Formula  Space group  System  Method  Volume [Å³/atom]  experiment
GaS  R3m  +1.5% biaxial strain in the (0001) plane  rev-vdW-DF2  22.1  unstrained GaS (P63/mmc): volume 21.57 Å³/atom (diffraction)
In4NAs3  R3m  under biaxial strain of -2.4% in the (0001) plane  optB88-vdW  25.6  -
yttrium indium aluminum nitride (Y2In2AlN5)  R-3m  -  r²SCAN  12.5  -
BaZnNiGa  R3m  -  HSE06  23.4  -
zinc chromium fluoride (ZnCrF6)  R-3  -  r²SCAN  11.9  -
AgHS  Aem2  -  r²SCAN+D3(BJ)  18.1  -
W2IrPt intermetallic  Cmmm  -  LDA  14.6  -
ordered Ga0.25Al0.75P0.5Sb0.5  P-4m2  +2% axial strain in the [001] direction  rev-vdW-DF2  25.2  -
Au3Al  R-3m  -  PBEsol  16.7  -
Ti2RuZn intermetallic  P4/mmm  -2% axial strain in the [001] direction  PET-OMAD-S (machine-learned potential)  14.5  -
Mg2CdSc6In3  C2/m  -1.2% biaxial strain in the (100) plane  r²SCAN  22.0  -
lanthanum molybdenum oxide (La6MoO12)  R-3  under biaxial strain of +0.75% in the (10-10) plane  MACE-MPA-0 (machine-learned potential)  16.4  -
ordered BeSe0.75S0.25  Amm2  -  PBEsol  16.9  -
magnesium hafnium zirconium nitride (Mg3HfZr2N6)  C2/m  -  r²SCAN  11.4  -
BaZn3Si  R3m  -  HSE12s  23.9  -
ordered HfS1.5Se0.5  Pm  -  r²SCAN+D3(BJ)  23.1  -
Cd3Mg3S2Se4  P3m1  -  PBEsol  25.9  -
molybdenum diphosphide  Cmc21  -0.5% axial strain in the [100] direction  PBEsol  14.3  -
vacancy-ordered double perovskite rubidium hexaiodoplatinate(IV)  -  -  TPSS  43.1  volume 39.20 Å³/atom (diffraction)
TiAu2 intermetallic  P2/m  -  PET-OMat-S (machine-learned potential)  17.5  TiAu2 (I4/mmm): volume 16.74 Å³/atom (diffraction)
A15 V3As  -  -  revTPSS  12.8  -
LuSbS  I4/mmm  -  mBEEF  22.4  -
MgCaZn3O5  Imm2  -  rVV10  13.4  -
chalcopyrite-type CuPN2  -  +2.4% axial strain in the [001] direction  PBEsol  9.5  -